First-principles data

(0001) hexagonal-diamond Ge surface (space group P6_3/mmc), H-terminated 16.7 Å slab by rSCAN (remark: doubtful: it includes the strain energy of another functional's geometry) => surface energy relative to the bulk and H2 molecules 0.267 J/m²
InAs, (10-10) film, about 8 Å thick by PW91 => electron affinity 4.20 eV
(110) LiCd surface (space group Fd-3m), thickness t = 9.2 Å by PBE+D3(BJ) (remark: doubtful: it includes the strain energy of another functional's geometry) => surface energy 1.08 J/m²
4H-PbI2, two-dimensional (2D) nanosheet, 1 monolayer by r2SCAN+D3(BJ) => mean electron mass 0.28 electron masses
ZrTa2Si6 (space group C222) by PW91 => density of states within about 0.4 eV of the Fermi level 0.246 states/eV per atom
(001) HfTiO4 surface (space group P2/c), thickness t = 5.1 Å by PBEsol0 => theoretical smallest direct gap 5.199 eV
HfTiSi4 (space group F222) by DFT-PBE => energy of formation -0.51 eV per atom
MnCoPd2 (space group Pmmm) by DFT-PBE => theoretical band gap 0.00 eV
TiO2 (space group P6_222) by revPBE => volume 20.5 Å³ per atom [observed: TiO2 (P42/mnm): volume 10.39 Å³/atom (300 K, diffraction)]
(11-20) Zn2SeTe surface (space group R3m), thickness t = 4.1 Å by PBE+D3 => ionization potential 5.49 eV
(010) AuCu3Sn4 surface (space group C2/m), thickness t = 10.5 Å by DFT-PBEsol => surface energy 0.92 J/m²
LiCo2GaO4 (space group C2/m) by r2SCAN+rVV10 (remark: doubtful) => density of states within about 0.2 eV of the Fermi level 0.051 states/eV per atom